Formula, Symmetry, Theory, V/N [Å³ per atom], experimental value
zinc-blende palladium hydride, -, DFT-r2SCAN, 9, PdH (Fm-3m): volume 8.52 Å³/atom (diffraction)
sudburyite (palladium antimonide), P6₃/mmc, r2SCAN+rVV10, 20, volume 20.10 Å³/atom (diffraction)